Calculated properties

Co in Fm-3m
functional: r2SCAN meta-GGA
density of states within about 0.2 eV of the Fermi energy: 0.643 states/eV per atom
Fermi velocity averaged over the Fermi surface: 5.488 10⁵ m/s
spin polarization around the Fermi energy: -59.77 %
Hill shear modulus: 106.8 GPa
Hill Young's modulus EH: 273.5 GPa
second-order elastic constant C11: 281.6 GPa
expt.: Young's modulus 199.7 GPa (β (fcc), 298 K), C11 225 GPa (298 K); Co (P63/mmc): shear modulus 79 GPa